{"formula": "Cs2NaBr3", "sg": "Immm, No. 71", "xc": "G0W0 with the Bethe-Salpeter equation (from r²SCAN)", "theoretical optical band gap (G0W0-BSE) [eV]": 5.81, "lowest direct excitonic transition energy from G₀W₀ and the Bethe–Salpeter equation [eV]": 5.85, "theoretical binding energy of the exciton associated with the optical gap [eV]": 0.92}
{"formula": "SrBe2(PO4)2", "sg": "P-3, No. 147", "xc": "G0W0 with the Bethe-Salpeter equation (from r²SCAN)", "remark": "estimated for the indirect exciton, with the direct one at 8.75 eV", "theoretical optical band gap (G0W0-BSE) [eV]": 8.52}
{"formula": "LiLa2TaO6", "sg": "R-3, No. 148", "xc": "G0W0 with the Bethe-Salpeter equation (from r²SCAN)", "theoretical optical band gap (G0W0-BSE) [eV]": 6.11, "lowest direct excitonic transition energy from G₀W₀ and the Bethe–Salpeter equation [eV]": 6.11, "theoretical binding energy of the exciton associated with the optical gap [eV]": 0.68}
{"formula": "MgPH2Br", "sg": "P2221", "xc": "G0W0 with the Bethe-Salpeter equation (from r²SCAN)", "theoretical optical band gap (G0W0-BSE) [eV]": 4.71, "lowest direct excitonic transition energy from G₀W₀ and the Bethe–Salpeter equation [eV]": 4.71, "theoretical binding energy of the exciton associated with the optical gap [eV]": 0.96}
{"formula": "Ca2WPN5", "sg": "Ima2, No. 46", "xc": "G0W0 with the Wannier-Mott model (from r²SCAN)", "remark": "with the binding by the Wannier-Mott model", "theoretical optical band gap (G0W0-BSE) [eV]": 1.67}
{"formula": "SiHS", "sg": "Fdd2, No. 43", "xc": "G0W0 with the Bethe-Salpeter equation (from r²SCAN)", "theoretical optical band gap (G0W0-BSE) [eV]": 4.50, "lowest direct excitonic transition energy from G₀W₀ and the Bethe–Salpeter equation [eV]": 4.57, "theoretical binding energy of the exciton associated with the optical gap [eV]": 0.75}
{"formula": "CaSnSiO5", "sg": "C2/c, No. 15", "xc": "G0W0 with the Bethe-Salpeter equation (from r²SCAN)", "remark": "estimated for the indirect exciton, with the direct one at 5.87 eV", "theoretical optical band gap (G0W0-BSE) [eV]": 5.77}
{"formula": "Li2H2SeS", "sg": "Pma2, No. 28", "xc": "G0W0 with the Bethe-Salpeter equation (from r²SCAN)", "theoretical optical band gap (G0W0-BSE) [eV]": 4.92, "lowest direct excitonic transition energy from G₀W₀ and the Bethe–Salpeter equation [eV]": 4.92, "theoretical binding energy of the exciton associated with the optical gap [eV]": 0.69}
{"formula": "RbAlO2", "sg": "Fd-3m", "xc": "G0W0 with the Bethe-Salpeter equation (from r²SCAN)", "theoretical optical band gap (G0W0-BSE) [eV]": 5.93, "lowest direct excitonic transition energy from G₀W₀ and the Bethe–Salpeter equation [eV]": 5.94, "theoretical binding energy of the exciton associated with the optical gap [eV]": 0.69}
{"formula": "MgAl2H8", "sg": "P2, No. 3", "xc": "G0W0 with the Bethe-Salpeter equation (from r²SCAN)", "remark": "estimated for the indirect exciton, with the direct one at 5.83 eV", "theoretical optical band gap (G0W0-BSE) [eV]": 5.72}
{"formula": "ordered Cs0.5Rb0.5Cl", "sg": "P4/mmm, No. 123", "xc": "G0W0 with the Bethe-Salpeter equation (from r²SCAN)", "theoretical optical band gap (G0W0-BSE) [eV]": 7.55, "lowest direct excitonic transition energy from G₀W₀ and the Bethe–Salpeter equation [eV]": 7.55, "theoretical binding energy of the exciton associated with the optical gap [eV]": 0.83}
{"formula": "GaBP2O8", "sg": "I-4, No. 82", "xc": "G0W0 with the Bethe-Salpeter equation (from r²SCAN)", "theoretical optical band gap (G0W0-BSE) [eV]": 8.12, "lowest direct excitonic transition energy from G₀W₀ and the Bethe–Salpeter equation [eV]": 8.17, "theoretical binding energy of the exciton associated with the optical gap [eV]": 1.20}
{"formula": "RbSnCl3", "sg": "Pnma, No. 62", "xc": "G0W0 with the Wannier-Mott model (from r²SCAN)", "remark": "with the binding by the Wannier-Mott model", "theoretical optical band gap (G0W0-BSE) [eV]": 2.87}
{"formula": "LiGaS2", "sg": "I-42d, No. 122", "xc": "G0W0 with the Bethe-Salpeter equation (from r²SCAN)", "theoretical optical band gap (G0W0-BSE) [eV]": 4.64, "lowest direct excitonic transition energy from G₀W₀ and the Bethe–Salpeter equation [eV]": 4.64, "theoretical binding energy of the exciton associated with the optical gap [eV]": 0.24, "experiment": "LiGaS2 (orthorhombic Pna21): band gap = 4.15 eV (single crystal, optical absorption)"}
{"formula": "anti-Ruddlesden-Popper Sr4P2O", "xc": "G0W0 with the Wannier-Mott model (from r²SCAN)", "remark": "with the Wannier-Mott model standing in for that equation", "theoretical optical band gap (G0W0-BSE) [eV]": 2.36}
{"formula": "Cs2Li2SnO4", "sg": "P-1, No. 2", "xc": "G0W0 with the Bethe-Salpeter equation (from r²SCAN)", "theoretical optical band gap (G0W0-BSE) [eV]": 4.38, "lowest direct excitonic transition energy from G₀W₀ and the Bethe–Salpeter equation [eV]": 4.40, "theoretical binding energy of the exciton associated with the optical gap [eV]": 0.93}
{"formula": "Cs2O2", "sg": "Immm", "xc": "G0W0 with the Bethe-Salpeter equation (from r²SCAN)", "theoretical optical band gap (G0W0-BSE) [eV]": 3.11, "lowest direct excitonic transition energy from G₀W₀ and the Bethe–Salpeter equation [eV]": 3.16, "theoretical binding energy of the exciton associated with the optical gap [eV]": 0.82}
{"formula": "CaYAlO4", "sg": "I4mm, No. 107", "xc": "G0W0 with the Bethe-Salpeter equation (from r²SCAN)", "remark": "estimated for the indirect exciton, with the direct one at 6.21 eV", "theoretical optical band gap (G0W0-BSE) [eV]": 5.58}
{"formula": "Ga2B3P5O20", "sg": "P1", "xc": "G0W0 with the Bethe-Salpeter equation (from r²SCAN)", "theoretical optical band gap (G0W0-BSE) [eV]": 8.24, "lowest direct excitonic transition energy from G₀W₀ and the Bethe–Salpeter equation [eV]": 8.31, "theoretical binding energy of the exciton associated with the optical gap [eV]": 1.25}
{"formula": "Cs2NaVTe4", "sg": "C2, No. 5", "xc": "G0W0 with the Bethe-Salpeter equation (from r²SCAN)", "theoretical optical band gap (G0W0-BSE) [eV]": 1.09, "lowest direct excitonic transition energy from G₀W₀ and the Bethe–Salpeter equation [eV]": 1.15, "binding energy of the lowest-lying singlet exciton with one-shot GW energies [eV]": 0.70}
{"formula": "InWO3F3", "sg": "R3, No. 146", "xc": "G0W0 with the Bethe-Salpeter equation (from r²SCAN)", "remark": "estimated for the indirect exciton, with the direct one at 4.53 eV", "theoretical optical band gap (G0W0-BSE) [eV]": 4.25}
{"formula": "La2Th2O7", "sg": "P-4m2, No. 115", "xc": "G0W0 with the Bethe-Salpeter equation (from r²SCAN)", "theoretical optical band gap (G0W0-BSE) [eV]": 4.08, "lowest direct excitonic transition energy from G₀W₀ and the Bethe–Salpeter equation [eV]": 4.13, "theoretical binding energy of the exciton associated with the optical gap [eV]": 0.44}
{"formula": "Ba2NH", "sg": "R-3m", "xc": "G0W0 with the Bethe-Salpeter equation (from r²SCAN)", "remark": "estimated for the indirect exciton, with the direct one at 1.88 eV", "theoretical optical band gap (G0W0-BSE) [eV]": 1.61}
{"formula": "Li6NbPS8", "sg": "F-43m, No. 216", "xc": "G0W0 with the Bethe-Salpeter equation (from r²SCAN)", "theoretical optical band gap (G0W0-BSE) [eV]": 3.49, "lowest direct excitonic transition energy from G₀W₀ and the Bethe–Salpeter equation [eV]": 3.49, "theoretical binding energy of the exciton associated with the optical gap [eV]": 1.91}